How well do first-principles methods describe MnPS3 (C2/m)?

Band gap. In the lab it is 3.0 eV and 2.94 eV (layered MPS3 structure, 5 K, optical). Calculations give 2.94 eV with HSE06, on the r2SCAN+rVV10 structure, 2.50 eV with r2SCAN+DMFT at 600 K, paramagnetic, on the r2SCAN+rVV10 structure, 2.94 eV with HSE06 hybrid DFT, 3.54 eV with HISS, on the r2SCAN+rVV10 structure, 1.91 eV with PBEsol-1/2, on the r2SCAN+rVV10 structure, 0.92 eV with DFT (PBEsol), 3.57 eV with G₀W₀@r2SCAN+U with spin-orbit coupling, on the r2SCAN+rVV10 structure, 3.48 eV with PBE0, 1.84 eV with mBJ, 0.76 eV with DFT-LDA, 3.12 eV with G₀W₀@r2SCAN, on the r2SCAN+rVV10 structure, 2.20 eV with PBEsol with ACBN0's U's, on the r2SCAN+rVV10 structure, 2.30 eV with HLE17, on the r2SCAN+rVV10 structure and 3.12 eV with GW (G₀W₀@r2SCAN).

Lattice thermal conductivity at 300 K. In the lab it is 1.1 W/(m K) (thermal conductivity, single crystal, along c, 300 K, time-resolved magneto-optical Kerr effect) and 6.3 W/(m K) (thermal conductivity, single crystal, in the basal plane, 300 K, time-resolved magneto-optical Kerr effect). Calculations give 5 W/(m K) with r2SCAN+rVV10.

Highest zone-center phonon (calculated without LO-TO splitting). Experiment gives 580 cm⁻¹ (at room temperature, by Raman spectroscopy, on a single crystal). Calculations give 558 cm⁻¹ with PBEsol+U and 568 cm⁻¹ with r2SCAN+rVV10.